{"formula": "ordered Ge0.25Sn0.75O2", "sg": "Pmmm, no. 47", "case": "on the lattice of HfSn3O8", "xc": "PBE0", "calculated VBM–CBM gap [eV]": 2.60}
{"formula": "Sr2SnPbSi", "sg": "Pm, no. 6", "case": "+2.4% biaxial strain in the (010) plane", "xc": "HSE12s", "calculated VBM–CBM gap [eV]": 0.00}
{"formula": "ordered Ga0.5Al0.5N", "sg": "P4/mmm, no. 123", "case": "at 3 GPa", "xc": "HSE06", "calculated VBM–CBM gap [eV]": 2.67}
{"formula": "Ge4Sn3C", "sg": "Pm, no. 6", "xc": "PBEsol", "calculated VBM–CBM gap [eV]": 0.00}
{"formula": "ordered BeS0.5Te0.5", "sg": "I-42d, no. 122", "case": "+3.6% biaxial strain in the (001) plane, other dimensions held", "xc": "HSE06", "calculated VBM–CBM gap [eV]": 2.89}
{"formula": "ZrNb2Al2", "sg": "P4/mbm, no. 127", "xc": "LDA", "calculated VBM–CBM gap [eV]": 0.00}
{"formula": "B2 RhAl", "xc": "optPBE-vdW", "calculated VBM–CBM gap [eV]": 0.00}
{"formula": "CsLiS", "sg": "R-3m, no. 166", "xc": "DSH", "calculated VBM–CBM gap [eV]": 2.86}
{"formula": "BeZn3TeS3", "sg": "R3m, no. 160", "xc": "GW (G₀W₀@r2SCAN)", "calculated VBM–CBM gap [eV]": 2.79}
{"formula": "As2S2Se", "sg": "R-3m, no. 166", "xc": "HSE06+D3", "calculated VBM–CBM gap [eV]": 1.26, "observed": "As2S2Se (amorphous): optical gap = 2.1 eV"}
{"formula": "α-cristobalite GeO2", "sg": "P41212", "case": "-0.5% biaxial strain in the (100) plane", "xc": "HSE06", "calculated VBM–CBM gap [eV]": 5.46, "observed": "unstrained GeO2 (rutile, P42/mnm): band gap = 4.68 eV (10 K, optical absorption)"}
{"formula": "W5Ta4", "sg": "C2/m, no. 12", "xc": "HSE06", "calculated VBM–CBM gap [eV]": 0.00}